DFT results

[DFT-PBEsol] KTlO2 (#164): bulk modulus = 78 GPa
[DFT (LDA)] NaP3 (#140): volume = 22.4 Å³ per atom
[MS0] TaNbN2 (P-6): density of states within about 0.4 eV of the Fermi level = 0.152 states/eV per atom
[PBEsol+DMFT] HfPdPtAu (#22): largest lasting moment of a d shell in the paramagnet = 0.000 μB, largest instantaneous moment of a d shell = 0.762 μB, mass enhancement of the quasiparticles = 1.004
[DFT-PBEsol] LaYCo (#71): shear modulus (Hill average) = 19.52 GPa, Young's modulus (Hill average) = 51.40 GPa, Poisson's ratio (Hill average) = 0.316, longitudinal speed of sound in a polycrystal = 3.357 km/s, transverse speed of sound in a polycrystal = 1.740 km/s, elastic Debye temperature = 199.3 K
[DFT-PBEsol] Ti3Mo2Ge3C8 (#156): volume = 12.5 Å³ per atom
[DFT-HSE06] Sr2AuZn (#38): calculated band gap = 0.00 eV
[DFT-PBEsol] ordered In0.5Al0.5P (#160), +3% (11-20) biaxial strain: lowest optical phonon at the zone centre (negative if imaginary) = 48.63 cm⁻¹
[DFT-HSE06] baddeleyite-type titanium(IV) oxide, +3% (001) biaxial strain (remark: doubtful: it relaxed to a cell whose proportions differ from the given one's by over 8%): calculated smallest direct gap = 4.310 eV, energy relative to the unstrained cell = -13.50 meV/atom, mean in-plane stress, positive in tension = -3.740 GPa; vs experiment: unstrained TiO2 (anatase, I41/amd): smallest direct gap 3.5 eV
[rev-vdW-DF2] ordered Zn0.75Hg0.25S (#215): formation energy = -0.73 eV per atom
[DFT (LDA)] Pd3In (R-3m): volume = 15.3 Å³ per atom
[PET-MAD-S 1.6 (machine-learned potential)] Zr4Hf3TiGe4 (#121): volume = 19.7 Å³ per atom
[SevenNet-l3i5 (machine-learned potential)] Ir2Cu3Al3 (P-62m): volume = 14.4 Å³ per atom
[DFT-r2SCAN] Th2NAsO (#156), +1.5% (0001) biaxial strain: energy relative to the unstrained cell = 6.438 meV/atom, mean in-plane stress, positive in tension = 3.336 GPa
[DFT-HSE06] silver orthothiophosphate (#215), +1% (111) biaxial strain: calculated band gap = 1.17 eV; vs experiment: unstrained Ag3PS4 (Pmn21): band gap 2.43 eV (powder, diffuse reflectance)
[DFT (LDA)] AlB2N2P (#119) (remark: doubtful: it includes the strain energy of another functional's geometry): formation energy = -0.84 eV per atom
[DFT-PBEsol] ScAuS2 (#160): volume = 19.8 Å³ per atom
[DFT-HSE06] CdHgBe2Te4 (#156): volume = 28.5 Å³ per atom
[DFT-PBEsol] In4Ga2Sb3As3 (#156): volume = 29.5 Å³ per atom
[DFT-HSE06] SrRuTeO6 (#149), -2.4% uniaxial deformation along [0001], cell otherwise fixed: calculated band gap = 1.89 eV
[DFT-HSE06] ErFe2Si2 (#139), +1% (001) biaxial strain: spin polarisation near the Fermi level = -1.70 %, largest spin moment on one atom = 2.989 μB
[rVV10] ZrVS3Se (P3m1), on the lattice of ZrSnS3Se: magnetic moment = 0.17 μB per atom
[r²SCAN+SOC] BaRh2GeAs (I4mm): density of states within about 0.2 eV of the Fermi level = 0.428 states/eV per atom
[DFT-r2SCAN] Ba2Cd6BiSb (#38): lowest optical phonon at the zone centre (negative if imaginary) = 30.59 cm⁻¹